Simulation summary

compound & symmetry & case & method & remark & result & observed \\
\hline
InAlN2 & P3m1 & -1% biaxial strain in the (11-20) plane & PBEsol & - & calculated minimum direct band gap 0.968 eV & Al0.5In0.5N (alloy, wurtzite, P63mc): optical gap 2.56 eV (film, sputtered on sapphire, degenerate n-type 10^20-10^21 cm-3, Burstein-Moss shifted) \\
PbPS$_{3}$ & - & nanosheet, +1% biaxial strain in its plane & HSE06 & - & calculated electronic band gap 2.75 eV & - \\
rock-salt CsBr & Fm-3m & - & PBE+D3(BJ) & doubtful & hole effective mass m$_{h}$* harmonically averaged over directions 1.532 m_e & - \\
Sc$_{2}$BiO$_{4}$Cl & P4/mmm & - & PBEsol & - & lattice constant a 3.885 Å; c 9.240 Å; crystal density 4.743 g/cm³; average nearest-neighbor distance ⟨d$_{NN}$⟩ 2.152 Å & - \\
CdS & P63mc & - & PBE & - & bulk modulus B 53 GPa & CdS (wurtzite, P63mc): bulk modulus 62 GPa (298 K) \\
GaBNSb & R3m & - & PBE & - & average volume per atom 15.8 A^3/atom & - \\
Li2BiNbO6 & R3 & - & HSEsol & - & calculated minimum direct band gap 3.044 eV & - \\
molybdenum diselenide (MoSe$_{2}$) & - & nanosheet, +1.2% uniaxial strain in its plane, at right angles to a shortest lattice vector & rSCAN & - & calculated electronic band gap 1.46 eV & - \\
intermetallic RuIrNiCu & Pmm2 & -0.5% uniaxial strain along [100] & PBE & doubtful & longitudinal stress in uniaxial tension (+) or compression (−) -1.798 GPa & - \\
intermetallic TiMo$_{6}$ & Fmmm & - & EAM (force field) & - & Hill-averaged shear modulus G$_{H}$ 105.3 GPa; Young's modulus E in the Hill approximation 274.1 GPa; Hill-averaged Poisson ratio 0.301; longitudinal wave velocity of the polycrystalline aggregate 6.301 km/s; polycrystalline transverse sound velocity 3.361 km/s; Debye temperature from elastic wave velocities 444.9 K & - \\
iron aluminum fluoride (FeAl$_{2}$F$_{9}$) & P$\bar{3}$m1 & -1% biaxial strain in the (0001) plane & PBE & - & largest on-site spin moment 4.187 Bohr magnetons; energy difference ΔE with respect to the unstrained lattice 1.627 meV/atom; ⟨σ$_{∥}$⟩ (tension positive) -1.605 GPa & - \\
rock-salt lead selenide & - & - & LDA & - & average volume per atom 27.5 A^3/atom & volume 28.45 Å³/atom (120 K, diffraction) \\